Simulation summary

We ran r2SCAN meta-GGA on double perovskite Ca<sub>2</sub>LaNbO<sub>6</sub> and found that its volume is 14.0 Å3/atom.

We ran r2SCAN meta-GGA on Zr4Ti2BSb2 (space group Amm2) (-1% biaxial strain in the (100) plane) and found that its volume is 19.1 Å3/atom.

We ran evGW@r2SCAN on CsI<sub>2</sub>KO<sub>12</sub>Ti<sub>2</sub> (space group C2) (biaxially strained by +0.8% in the (001) plane) and found that its calculated lowest direct band-gap energy E<sub>dir</sub> is 5.644 eV.

When Se<sub>5</sub>Te<sub>3</sub>W<sub>4</sub> (space group P3m1) is calculated with DFT-LDA (remark: doubtful: it includes the strain energy of another functional's geometry), the ΔH<sub>f</sub> is -0.35 eV atom⁻¹.

When Bi<sub>4</sub>LiNb<sub>3</sub>O<sub>14</sub> (space group C2/c) is calculated with r2SCAN+D3(BJ), the ΔH<sub>f</sub> is -2.22 eV atom⁻¹.

When elpasolite Cl<sub>6</sub>Cs<sub>2</sub>KTb is calculated with DFT (PBEsol), the magnetization M is 0.60 μB per atom.

Measurements on unstrained As2Cd (I4122) find a band gap of 1.0 eV (approximate value, crystalline). When As<sub>2</sub>Cd (space group I4<sub>1</sub>22) (biaxially strained by -1% in the (110) plane) is calculated with HSE06 hybrid DFT, the calculated band gap is 1.02 eV.

When unstrained Nb3Ir (Pm-3n) is measured, the volume is 16.89 Å³/atom (diffraction). We ran r2SCAN meta-GGA on Nb3Ir (space group Pm-3n) (+2.4% biaxial strain in the (111) plane) and found that its volume is 17.5 Å3/atom.

When CdCu<sub>2</sub>O<sub>4</sub> (space group I4<sub>1</sub>/a) is calculated with r2SCAN meta-GGA, the a-axis lattice constant is 5.662 Å, the c-axis lattice parameter is 9.389 Å, the theoretical density is 6.698 g/cm³ and the mean nearest-neighbour distance is 1.914 Å.

We ran PET-OMat-S+D3(BJ) (machine-learned potential) on GaIn<sub>3</sub>S<sub>4</sub> (space group Cm) (biaxially strained by -1% in the (100) plane) and found that its volume is 24.7 Å3/atom.

When Ni<sub>2</sub>Te<sub>6</sub>V (space group C2/m) (at p = 6 GPa) is calculated with rVV10, the density of states within about 0.2 eV of the Fermi energy is 0.684 states/eV per atom, the spin polarisation near the Fermi level is 20.43 % and the maximum local spin moment is 1.450 μ_B.

When AgAlHg<sub>2</sub>S<sub>4</sub> (space group I-42m) is calculated with rSCAN, the calculated band gap is 0.92 eV.

We ran DFT (PBEsol) on LaGa2Si2 (space group P-3m1) (on the lattice of LaAl2Si2) and found that its incompressibility is 77 GPa.

We ran HSE06 hybrid DFT on MgPbZn (space group P6<sub>3</sub>/mmc) and found that its volume is 22.6 Å3/atom.

We ran HSE06 hybrid DFT on CoIrPb<sub>2</sub> (space group P4/mmm) and found that its density of states within about 0.2 eV of the Fermi energy is 0.482 states/eV per atom, its spin polarisation near the Fermi level is -26.67 % and its maximum local spin moment is 1.962 μ_B.

We ran DFT (PBEsol) on MoCo4Pt (space group F-43m) (+3% biaxial strain in the (001) plane) (remark: doubtful) and found that its magnetocrystalline anisotropy energy E<sub>MCA</sub> (positive favors an easy axis) is -0.082 meV atom⁻¹ and its MAE per unit volume (positive for easy-axis anisotropy) is -1.101 MJ/m³.

When GeSi<sub>7</sub> (space group Cm) (biaxially strained by +1.6% in the (010) plane) is calculated with GFN1-xTB (tight binding), the calculated lowest direct band-gap energy E<sub>dir</sub> is 0.668 eV.

When Fe<sub>4</sub>Mn<sub>2</sub>Ni<sub>5</sub>Pd (space group Pmm2) is calculated with r2SCAN meta-GGA (remark: doubtful: it relaxed to a cell whose proportions differ from the given one's by over 8%), the magnetization M is 1.95 μB per atom.

When AgAlO<sub>4</sub>Si (space group I-4) is calculated with r2SCAN meta-GGA, the Voigt–Reuss–Hill shear modulus is 34.14 GPa, the Hill-averaged Young's modulus is 90.71 GPa, the second-order elastic constant C<sub>11</sub> is 135.4 GPa, the second-order elastic constant C<sub>12</sub> is 51.41 GPa and the second-order elastic constant C<sub>13</sub> is 74.26 GPa.

When C<sub>10</sub>H<sub>5</sub>Cl<sub>2</sub>NO<sub>2</sub> (space group P-1) (at p = 1 GPa) is calculated with GW (G0W0@r2SCAN), the calculated lowest direct band-gap energy E<sub>dir</sub> is 4.984 eV.

When AgCr<sub>2</sub>N (space group Pmmn) is calculated with r2SCAN meta-GGA (remark: not the ground state; doubtful: it includes the strain energy of another functional's geometry), the ΔH<sub>f</sub> is -0.08 eV atom⁻¹.

When Ba4Zr3S10 (space group I4/mmm) (+3% uniaxial strain along [110]) is calculated with HSE06 hybrid DFT, the calculated band gap is 1.16 eV.

We ran r2SCAN meta-GGA on GaNb<sub>6</sub>Sn (space group Pm-3) (lattice parameters set to Nb<sub>6</sub>AlGa values) and found that its mean nearest-neighbour distance is 2.602 Å and its average nearest-neighbor distance at the 12-coordinate Sn site is 2.907 Å.

We ran HSE06 hybrid DFT on AuPdSn (space group F-43m) and found that its calculated band gap is 0.00 eV.

When AgPo<sub>2</sub>Y (space group R-3m) is calculated with DFT (PBEsol), the incompressibility is 53 GPa.

We ran vdW-DF on Ba<sub>4</sub>CaTe<sub>5</sub> (space group R-3m) (remark: doubtful: it includes the strain energy of another functional's geometry) and found that its ΔH<sub>f</sub> is -1.98 eV atom⁻¹.

We ran WC on AuIn<sub>5</sub>Sc (space group P4/mmm) (-1% strain applied along the [001] axis) and found that its density of states within about 0.2 eV of the Fermi energy is 0.438 states/eV per atom.

We ran DFT (PBEsol) on rhodochrosite (MnCO3) (space group R-3c) (+1% uniaxial strain along [0001]) and found that its electron effective mass is 1.46 m_0.

When Ga2SSeTe (space group Pm) is calculated with DFT-LDA (remark: doubtful), the hole effective mass (harmonic mean over directions) is 0.584 m_0.

We ran PET-MAD-S 1.6+D3(BJ) (machine-learned potential) on C4H8N2O2Se (space group P-1) (+1.5% uniaxial strain along [010]) and found that its volume is 9.7 Å3/atom.

We ran SevenNet-l3i5 (machine-learned potential) on CoNbRu (space group P6<sub>3</sub>/mmc) (remark: without LO-TO splitting) and found that its maximum zone-center phonon frequency (no LO-TO splitting) is 226 cm-1.

We ran OFR2 on LaPd6As (space group P4/mmm) and found that its density of states within about 0.2 eV of the Fermi energy is 0.445 states/eV per atom.